Computed values

crystal, symmetry, case, method, volume [Å³/atom], experimental value
Al₂SSe₂, No. 9, ε_biax = +2% in the (010) plane, PET-MAD-S 1.6 (machine-learned potential), 25.0, -
SnAu₂BaS₂Se₂, No. 5, -, BEEF-vdW, 29.9, -
SnLiRbCl₆, No. 149, ε_biax = -0.8% in the (0001) plane, HSE06, 30.5, -
rock-salt ScS, No. 225, uniaxial strain ∥ [001]: -2.25%, M06-SX, 17.3, unstrained ScS (Fm-3m): volume 17.23 Å³/atom (diffraction)